Simulation summary

Formula & Symmetry & System & Theory & Result & measured \\
\hline
Al3Ga3N4As2 & P3m1 & - & PET-OMat-S (machine-learned potential) & volume per atom 15 A^3/atom & - \\
zinc blende CSn & F$\bar{4}$3m, No. 216 & - & PBEsol & calculated E$_g$^dir 0.776 eV & - \\
F$_7$GeTl$_3$ & P4/mbm, No. 127 & - & r2SCAN & reciprocal of the direction-averaged inverse hole effective mass 1.167 mₑ & - \\
SnSi5C6 & P3m1 & -1.5% uniaxial strain along [11-20] & LDA & volume per atom 11 A^3/atom & - \\
N$_3$Sc$_2$Y & P$\bar{3}$m1, No. 164 & - & r2SCAN & compression modulus 194 GPa & - \\
CuPt-ordered GaInSb$_2$ & - & +2% biaxial strain in the (11-20) plane, other dimensions held & PET-OMat-S (machine-learned potential) & strain energy E$_s$ 7.432 meV/atom; mean in-plane normal stress in the tension-positive convention 1.699 GPa & - \\
NZr & P6$_3$/mmc, No. 194 & - & r2SCAN & volume per atom 12 A^3/atom & NZr (Fm-3m): volume = 11.99 Å³/atom (diffraction) \\
Bi$_2$ClO$_4$Y & P4/mmm, No. 123 & +2.25% uniaxial strain along [001] & PBE & cell parameter a 3.887 angstrom; c-axis lattice parameter 9.289 angstrom; density ρ 7.173 g/cm^3; mean nearest-neighbour distance 2.421 angstrom; minimum first-shell distance around Bi 2.251 angstrom; maximum first-shell Bi–neighbour separation r$_{max}$ 2.251 angstrom & unstrained Bi2ClO4Y (P4/mmm): a = 3.85, c = 8.884 Å (synchrotron powder XRD) \\